Calculated properties

Calculations on Si dangling bond (two Si and one O back bonds) near the interface of HfO2 on Si(001) with a SiO2 interlayer (interface 4 (lower Si(001) face in contact with SiO2), 0.5 Å into the Si) with HSE (remark: one site in one model; this method failed its lab check) yield a Fermi energy relative to the Si VBM at which charge states 0 and -1 are equally stable of 1.09 eV, a depth of the (0/-1) transition level below the Si conduction band edge of 0.03 eV, a Fermi level above the amorphous HfO2 VBM at which charge states 0 and -1 have equal formation energy of 4.31 eV, an E_CBM(a-HfO2) − ε(0/-1) of 1.25 eV, a Fermi level above the amorphous SiO2 VBM at which charge states 0 and -1 have equal formation energy of 4.87 eV and an E_CBM(a-SiO2) − ε(0/-1) of 2.61 eV. With r²SCAN, we obtain for the As_Si substitutional defect at the (103) symmetric [010]-tilt grain boundary in C11b MoSi2 (0.99 nm² per solute atom) (remark: not checked against measurements) a change in ideal work of separation per segregant atom, Rice-Wang thermodynamic model, segregant remaining at its as-fractured site (negative if embrittling) of -1.12 eV, an areal change in separation energy caused by the solute, with no solute rearrangement to other sites on the fracture surface of -0.18 J/m² and a FS segregation energy of the solute from a substitutional site in bulk MoSi2, solute remaining at the site exposed by cleavage (negative = bound) of -1.23 eV. Calculations on an isolated neutral H–Hf atom pair (lowest-energy state found, ratio of the interatomic potential to the unscreened nuclear repulsion) with scalar-relativistic r2SCAN (remark: not checked against measurements) yield a Coulomb screening function at an internuclear distance of 0.07 Å of 0.534, a Coulomb screening function at an internuclear distance of 0.1 Å of 0.435, a Coulomb screening function at an internuclear distance of 0.125 Å of 0.374, a Coulomb screening function at an internuclear distance of 0.15 Å of 0.323, a Coulomb screening function at an internuclear distance of 0.2 Å of 0.241 and a Coulomb screening function at an internuclear distance of 0.25 Å of 0.182. With HSE06-D3(BJ)//r2SCAN+rVV10, we obtain for the reaction O-Si(nPr)Cl2* + H → O-Si(nPr)Cl* + HCl (ligand's removal by a hydrogen atom; following O-H* + Si(nPr)Cl3 → O-Si(nPr)Cl2* + HCl; the grafted Si is bonded to one O of the surface) on hydroxylated (101) surface of α-cristobalite SiO2, 4.9 OH nm⁻², all single silanols (surface cell area 1.63 nm²) (remark: not checked against measurements) an activation barrier relative to the adsorbed state of 0.75 eV, a transition-state energy relative to the separated reactants of 0.74 eV, an activation energy of the reverse reaction starting from the adsorbed products of 0.64 eV and an overall barrier height, largest energy difference between any state and a later, higher one, counting desorption of 0.75 eV. Calculations on an ordered monolayer of the phosphonic acid C12H27O3P (R-PO(OH)2 → RPO3H* + ½ H2, R = dodecyl) on bare Au(111) with optB88-vdW on rev-vdW-DF2 geometries (remark: not checked against measurements; without the herringbone reconstruction; a small difference, which magnifies errors) yield a ΔE per added molecule (3.43 → 3.92 molecules/nm², ΔE < 0 favorable) of -1.7 eV and a ΔE per added molecule (3.92 → 4.58 molecules/nm², ΔE < 0 favorable) of -2.5 eV. Calculations on polar orthorhombic (Pca21) HfO2 with Mg on 3.12% of the cation sites and compensating vacancies on 1.56% of the O sites ((001) film at +3% biaxial strain, one quasi-random Hf31MgO63 cell, lowest unconstrained path found for polarization reversal in 32 formula units) with LDA (remark: not checked against measurements; the path passes a structure below both polar states; its saddle is one of uniform reversal) yield a ferroelectric switching barrier of 12.3 meV per formula unit. Calculations on acetic acid adsorbed on bare monoclinic HfO2(-111) (molecular adsorption, coverage 0.76 nm⁻²) with r2SCAN+rVV10 (remark: at best metastable, as a reacted form is lower in r2SCAN+rVV10) yield a surface deformation energy of 1.62 eV, a molecular deformation energy on adsorption of 2.70 eV, a ΔE_int of the deformed adsorbate and slab of -6.05 eV and a nonlocal dispersion contribution to the adsorption energy of -0.38 eV. With GGA-PBEsol, we obtain for wurtzite GaN with Sb on 16.7% of the cation sites (stress-free, one quasi-random Ga40Sb8N48 cell, single domain) (remark: the same calculation in r2SCAN+rVV10 missed its lab check; the gap is narrow, which makes responses unsure) a piezoelectric coefficient d33 of 0.5 pm/V, a piezoelectric coefficient d31 of -0.2 pm/V, a piezoelectric coefficient d15 of -3.5 pm/V and a d33,f of a substrate-clamped film along the c axis of 0.33 pm/V. Calculations on an m-HfO2 (001) slab in vacuum (P21/c, 6 cation layers) (2×1 cell, bare, doped with 1 La for Hf and 1 interstitial H per 53 Å² cell, dopants in the second cation layer) with PBEsol on r2SCAN+rVV10 geometries (remark: not checked against measurements; includes a lasting rearrangement of the host; includes a move of the H to the surface) yield an E_sol (from H2O and hexagonal La2O3, releasing m-HfO2) of 0.179 eV per La and a change in the vacuum level difference across the slab relative to the undoped slab (surface closer to the dopants minus surface farther away) of -0.24 eV. Calculations on Co at the [1-210](10-13) STGB in hcp Ru (tilt axis [1-210], boundary plane (10-13)) (0.67 nm² per solute atom) with RPBE (remark: only its sign in r2SCAN was checked against measurements) yield a Rice-Wang change in work of separation per solute atom, solute at its most stable site on either fracture surface (negative if embrittling) of -0.25 eV. With r2SCAN (VASP), we obtain for substitutional Sb on the P site at the (111) intrinsic stacking fault in AlP in F-43m (q = 0) a Bader charge of Sb at the site nearest the fault plane of -1.8 e, a d_min(Sb–Al) at the site closest to the fault plane of 2.579 Å, a Sb off-site displacement (site nearest the fault plane) of 0.01 Å, a QTAIM charge of Sb at a site remote from the fault of -1.8 e, a d_min(Sb–Al) far from the fault of 2.574 Å and a Sb off-site displacement (far from the fault plane) of 0.00 Å. Calculations on CaPdIn4 in Cmcm (geometry optimized at the r²SCAN level, axis convention a < c < b) with GGA-PBEsol yield a mean Fermi velocity vF of 8.81 ×10⁵ m/s. Calculations on one N atom replacing one O atom in amorphous In-Ga-Zn oxide (In:Ga:Zn atomic ratio 2:1:3) (O site with bond lengths of 1.98, 2.08 Å (O–Zn) and 2.17, 2.22 Å (O–In) before defect formation, εF at the CBM, μ = ½E(N2) and ½E(O2)) with HSE (remark: a learned potential made the glass; not checked against measurements, and a related check on crystals missed; one site in one model) yield an E_form, charge state +1 of 5.81 eV and an E_form, charge state -1 of 4.17 eV. With scalar-relativistic MP2, we obtain for an isolated pair of neutral Cl and Ta atoms (lowest electronic state found, relative to the separate atoms) (remark: not checked against measurements; lacks spin-orbit coupling, which matters here) a V(r = 1 Å) of 127.8 eV, a V(r = 1.1 Å) of 82.47 eV, a V(r = 1.2 Å) of 52.74 eV, a V(r = 1.3 Å) of 32.46 eV, a V(r = 1.4 Å) of 19.33 eV and a V(r = 1.5 Å) of 10.65 eV. Calculations on the ligand transfer F* + SiCl4 → Cl* + SiFCl3, which hands Cl to a top Zn atom (originally bonded to 4 F and 1 O; already with 1 Cl in place of as many F) on fluorinated (10-10) facet of wurtzite-phase ZnO carrying 11.9 F per square nanometre (surface unit cell of 1.34 nm²) with r2SCAN+rVV10 (remark: not checked against measurements; the surface is metastable, as it has a lower form) yield an E_ads before reaction (negative = bound) of -0.54 eV, an energy of the separated products relative to the separated reactants of -0.98 eV, a reaction energy to the adsorbed products, referenced to the separated reactants, excluding desorption of -1.51 eV and a reaction energy of the product desorption step of 0.53 eV. Calculations on an In atom (neighbours O at 2.02, 2.07, 2.12, 2.22 and 2.25 Å; nearest metal Ga at 3.07 Å; 2.33 Å from the defect) at an O vacancy (charge +2; the missing O was bonded to 3 In and 1 Zn; nearest metals In at 2.2 Å, In at 2.3 Å, In at 2.6 Å, Zn at 2.7 Å and Ga at 3.1 Å) in amorphous phase of InGaZnO4 (3 K/ps quench) with r²SCAN (remark: such values missed their lab check, which had only other elements; a learned potential made the glass) yield a C_Q(¹¹⁵In) of 94 MHz and an asymmetry parameter η of the electric field gradient tensor of 0.69. Calculations on N on O's site in amorphous Ga-Zn oxide (Ga:Zn = 1:2) (at an O site originally bonded to Ga at 1.89 Å, Zn at 1.96 Å, Zn at 2.01 Å, Zn at 2.02 Å, Fermi level at the conduction band minimum, against ½N2 and ½O2) with r²SCAN (remark: a learned potential made the glass; not checked against measurements, and a related check on crystals missed; a single hole may be bound too weakly; one site in one model) yield an E_form, charge state 0 of 4.59 eV. Calculations on Nb-doped In2O3 (Ia-3, 6.25% of In sites substituted, 1.9×10²¹ cm⁻³) (ordered array of neutral impurities, 6 nearest-neighbor O, pure host's r2SCAN lattice, local symmetry 2, spin-orbit coupling neglected) with HSE06 on r2SCAN geometries (remark: not checked against measurements; another form is close in energy, and other methods may prefer it) yield a mean energy of the second-lowest majority-spin Nb d level in the conduction band (above the valence band edge) of 5.30 eV, a bottom of the second-lowest majority-spin Nb d level in the conduction band (above the valence band edge) of 5.21 eV, a top of the second-lowest majority-spin Nb d level in the conduction band (above the valence band edge) of 5.38 eV, a filling of the second-lowest majority-spin Nb d level in the conduction band of 0.0 % and a share on Nb of the second-lowest majority-spin Nb d level in the conduction band of 65 %. Calculations on the reaction MoO(PhMe)* → MoO* + PhMe* on Mo(110) with optB88-vdW//rev-vdW-DF2 (remark: the same calculation in rev-vdW-DF2 missed its lab check; the saddle has no imaginary mode on a rigid slab) yield an Ea from the adsorbed reactant of 0.82 eV. With r2SCAN+rVV10//rev-vdW-DF2, we obtain for the decomposition of surface-bound NH2 to surface-bound NH and hydrogen adatom on Ni(111) (remark: the same calculation in rev-vdW-DF2 missed its lab check) an Ea from the adsorbed reactant of 0.80 eV. Calculations on bond scission in adsorbed TiBr3 yielding TiBr2* + Br* on the Si/Ti-terminated (131) plane of the C54 polymorph of TiSi2 (Miller indices for a < b < c) with RPBE//rev-vdW-DF2 (remark: this method puts whole depositions too far uphill) yield a ΔE of reaction with adsorbates at infinite separation of -0.21 eV. With RPBE//rev-vdW-DF2, we obtain for an adlayer of CH on Mo/N-terminated β-Mo2N(001) (1.08 nm² cell) (remark: not checked against measurements) an integral formation energy per adsorbate at 0.9 nm⁻², CH4(g)/H2(g) references of 0.78 eV, an integral formation energy per adsorbate at 3.7 nm⁻², CH4(g)/H2(g) references of 1.03 eV and an integral formation energy per adsorbate at 5.6 nm⁻², CH4(g)/H2(g) references of 1.20 eV. Calculations on La2Pd2Pb in P4/mbm with r²SCAN yield a length of lattice vector a of 8.036 Å and a c-axis lattice parameter of 3.920 Å. In experiments on it, a = 7.951, c = 3.934 Å (diffraction). Calculations on extra O atom at an interstitial site near the amorphous Al2O3/amorphous InGaZn4O7 interface (host a-Al2O3, depth from interface 2: 5.4 Å, bonded neighbors: 1 O at q = +2, 4 Al at q = -2) with TASK (remark: one site in one model; a metastable level in HSE06; the glass itself may hold the carrier; the same calculation in HSE06 missed its lab check) yield a Fermi level above the amorphous InGaZn4O7 VBM at which charge states +2 and +1 have equal formation energy of 0.08 eV. With a collision-limit estimate on PBE0-D3(BJ), we obtain for the gas-phase reaction WCl5(PMe3) → WCl5 + PMe3 (remark: not checked against measurements; spin-orbit coupling is treated only roughly) an upper bound on log10(k∞/s⁻¹) at 200 °C of 1.4, an upper bound on log10(k∞/s⁻¹) at 300 °C of 4.3 and an upper bound on log10(k∞/s⁻¹) at 400 °C of 6.4. Calculations on an O dangling bond (backed by one Si) with Cl in place of the O near the interface of SiO2 on Si(001) (4.0 Å deep in a-SiO2, measured from interface 1) with HSE (remark: one site in one model; not checked against measurements) yield a passivation reaction energy (negative if exothermic) exchanging atoms with Cl2 molecules and O2 molecules (Fermi level at mid-gap of Si) of 0.17 eV. Calculations on interstitial C next to interstitial C in C in Fd-3m (in its lowest form at each charge) with HSE yield an Ω_rel for q = -1 with EF at the valence-band maximum of 20.7 Å³, a relaxation volume for q = -1, EF at the CBM of 19.8 Å³, a lower bound over defect orientations of the formation energy change per unit tensile biaxial strain in the (001) plane, charge -1, Fermi level at VBM of -1314 meV/%, a maximum dE_f/dε over defect orientations for biaxial tensile strain in the (001) plane, q = -1, EF at the VBM of -752 meV/%, a lowest slope of formation energy vs. tensile strain among defect orientations, uniaxial stress along [110], charge -1, Fermi level at the valence band maximum of -779 meV/% and an upper limit over orientations of the formation energy vs. tensile strain slope, uniaxial stress along [110], charge -1, Fermi energy at the valence band edge of -244 meV/%. With RPBE-D3//r2SCAN+rVV10, we obtain for SiH3(NMe2) adsorbed on chlorinated rutile TiO2(110), with 2.6 terminal Cl and 2.6 bridging Cl per nm² (molecular adsorption, coverage 0.87 nm⁻²) (remark: not checked against measurements; depends on the slab's thickness; at best metastable, as a reacted form is lower in r2SCAN+rVV10) an energy of adsorption, negative when adsorption is favorable of -0.88 eV. With ωB97M-V//ωB97X-D3(BJ), we obtain for the gas-phase dissociative ionization e⁻ + TaO2F → TaO2 + F⁺ + 2 e⁻ (remark: not checked against measurements) a thermochemical reaction threshold ΔE(0 K) of 23.48 eV. Calculations on a Si substitutional on Al in rhombohedral AlF3 with DD-RSH-CAM yield a dNN(Si–F) at q = +1 of 1.66 Å, a Δr(Si) from the lattice site, q = +1 of 0.00 Å, a dNN(Si–F) at q = -1 of 1.85 Å and a Δr(Si) from the lattice site, q = -1 of 0.04 Å. Calculations on perovskite PbTiO3 ((001) film at +3% biaxial strain, space group Amm2, pseudocubic axes a ≤ b) with LDA (remark: not checked against measurements; functionals give different space groups) yield a mean polar displacement Δ_Ti along a of 0.218 Å, an avg. Ti polar shift ∥ b of 0.218 Å and a mean polar displacement Δ_Ti along c of 0.000 Å. With ωB97M-V//r2SCAN+rVV10, we obtain for the reaction Ga* + 3 HCl(g) + 2 pyridine(g) → Ga vacancy holding 3 H + GaCl3(py)2(g) (py = pyridine) at a top Ga atom (originally bonded to 3 O) on β-Ga2O3 (010), clean surface (surface unit cell of 1.37 nm²) (remark: not checked against measurements; the surface is metastable, as it has a lower form) an energy of the overall reaction per atom removed of -5.99 eV.